DFT results

PBE0+SOC gives Hg2Zn3S2Te3 in R3m a calculated direct band gap of 0.447 eV.
When Zn3CdO4 (alloy, P63mc) is measured, the band gap is 2.46 eV (film, near-band-edge luminescence). HSE06 gives Zn3CdO4 in Pmmm a calculated direct band gap of 1.819 eV.